| crystal | space group | theory | remark | volume per atom [Å3/atom] | experiment |
|---|---|---|---|---|---|
| scheelite strontium tungstate | I41/a | revPBE | - | 15.8 | - |
| orthorhombic copper monotelluride | - | vdW-DF2 | - | 27.1 | volume = 21.37 Å³/atom (diffraction) |
| Y5Si3 | P63/mcm | r²SCAN | - | 24.8 | - |
| CrS | C2/c | PET-OMat (a learned potential that was trained on PBE), at its own relaxed structure and not DFT's | in space group P6_3/mmc | 14.9 | CrS (P63/mmc): volume = 14.81 Å³/atom (diffraction) |
| topaz-OH (Al2SiO6H2) | Pnma | BEEF-vdW | - | 8.4 | - |
| rock salt tantalum nitride | - | MS2 | - | 10.5 | TaN (P6/mmm): volume = 11.28 Å³/atom (diffraction) |
| lanthanum tritelluride (LaTe3) | Cmcm | r²SCAN+D4 | - | 32.6 | - |
| molybdenum diiodide (MoI2) | Cmce | BLYP | it relaxed far from the starting structure | 47.4 | volume = 34.64 Å³/atom (diffraction) |
| aluminate sodalite WAl6Ca4O16 | I-43m | r²SCANh | - | 15.1 | volume = 14.85 Å³/atom (diffraction) |
| orthorhombic barium iodide | Pnma | r²SCAN | - | 43.6 | volume = 42.18 Å³/atom (diffraction) |
| InSmBa2Se5 | Cmc21 | B3LYP | - | 32.7 | volume = 29.67 Å³/atom (153 K, diffraction) |
| t-zirconia | - | HSE06+D3 | - | 10.9 | volume = 11.13 Å³/atom (diffraction) |